[HSE06] hexagonal Li3 Zn1 in P63/mmc, No. 194: volume per atom = 17.0 Å^3/atom
[PBEsol] orthorhombic Co1 Ge2 Ir1 in Pmn21, No. 31, [010] axis strained uniaxially by -2%: volume per atom = 14.2 Å^3/atom
[r2SCAN+SOC] RuB2 in Pmmn, +1% biaxial strain in the (100) plane: volume per atom = 9.1 Å^3/atom [lab value: unstrained RuB2 (Pmmn): volume = 8.97 Å³/atom (diffraction)]
[r²SCAN] monoclinic As1 Nb1 Sb3 Ta3 in Cm, No. 8: volume per atom = 20.2 Å^3/atom
[HSE06] trigonal Ge1 P1 Tl1 in P3m1, No. 156: volume per atom = 25.9 Å^3/atom
[r²SCAN] tetragonal B7 N5 P2 in I-4m2, No. 119, P = 5 GPa: volume per atom = 7.3 Å^3/atom
[PBEsol] Zn2SeTe in R-3m: volume per atom = 20.4 Å^3/atom
[SCAN+rVV10] monoclinic S5 Se1 Sr6 in C2/m, No. 12: volume per atom = 27.8 Å^3/atom
[r²SCAN] monoclinic strontium metatantalate (SrTa2O6) in C2/m, No. 12: volume per atom = 14.7 Å^3/atom [lab value: SrTa2O6 (Pnma): volume = 13.12 Å³/atom (diffraction)]
[LDA] CaAl2SeTe3 in P1: volume per atom = 29.7 Å^3/atom
[HSE06] monoclinic Ga2 In1 in C2/m, No. 12: volume per atom = 21.2 Å^3/atom
[PET-OMat-S (machine-learned potential)] rhombohedral Cr3 Hf2 Mn1 in R-3m, No. 166, [11-20] axis strained uniaxially by +2.4%: volume per atom = 14.7 Å^3/atom
[r²SCAN] tetragonal Hf4 Si4 Ta1 W3 in I-42m, No. 121: volume per atom = 17.0 Å^3/atom
[PBEsol] cubic Mn1 Nb1 Ru2 in Fm-3m, No. 225: volume per atom = 14.3 Å^3/atom
[Stillinger-Weber (force field)] orthorhombic Hg3 Se1 Te3 Zn1 in Pmm2, No. 25, +1.6% (001) biaxial strain: volume per atom = 31.3 Å^3/atom
[PBEsol] wurtzite gallium phosphide in P63mc, No. 186: volume per atom = 20.1 Å^3/atom [lab value: GaP (F-43m): volume = 20.24 Å³/atom (diffraction)]
[HSEsol] hexagonal Ag2 Sc1 Zn3 in P6/mmm, No. 191: volume per atom = 16.8 Å^3/atom
[HSE06] trigonal Mn6 N1 in P-31m, No. 162, +0.8% (0001) biaxial strain: volume per atom = 9.6 Å^3/atom
[HSE06] Ta5V in P4/mmm, +1.5% uniaxial strain along [110]: volume per atom = 17.4 Å^3/atom
[rVV10] 1T-vanadium disulfide in P-3m1, No. 164, [11-20] axis strained uniaxially by +2.4%: volume per atom = 17.9 Å^3/atom
[SevenNet-l3i5 (machine-learned potential)] TiNbAu in P4/nmm, at 16 GPa: volume per atom = 16.0 Å^3/atom
[PET-OMat-S (machine-learned potential)] trigonal Cu2 Ga1 O4 Sc1 in P-3m1, No. 164, +2.25% (0001) biaxial strain: volume per atom = 12.7 Å^3/atom
[r²SCAN] hexagonal Ca3 Na3 P2 Sb1 in P-62m, No. 189: volume per atom = 24.6 Å^3/atom
[PET-OMat-S (machine-learned potential)] magnesite (MgCO3) in R-3c, -0.75% biaxial strain in the (0001) plane: volume per atom = 9.5 Å^3/atom [lab value: unstrained MgCO3 (R-3c): volume = 9.30 Å³/atom (diffraction)]